compound, symmetry, expt., functional, mean atomic volume [Å3/atom]
orthorhombic Zr2Ir5Si3, Cmc2_1, -, r2SCAN, 15.1
ScIr3B, Pm-3m, volume 12.79 Å³/atom (diffraction), r2SCAN, 14.0
orthorhombic La4Rh3Si, Pmm2, -, r2SCAN, 24.4
orthorhombic Y2MoTe3O12, Pnma, "volume 13.95 Å³/atom (298 K, diffraction)", r2SCAN+rVV10, 13.9
CaAuSn2, Cmcm, -, r2SCAN, 24.8
tetragonal RhPt12Sb3, P4/mmm, -, r2SCAN, 16.3
Ni2Ga2Ge, P-3m1, -, r2SCAN, 13.7
monoclinic Ag2ZnAl2, C2/c, -, r2SCAN, 16.0
Th2Os2Ge2C, C2/m, -, r2SCAN, 18.9
monoclinic PtIn5, P2_1/m, -, r2SCAN, 23.5
Tl2U3TiO12, R-3m, -, r2SCAN, 17.8
tetragonal W2RhB2, P4/mbm, -, r2SCAN, 11.1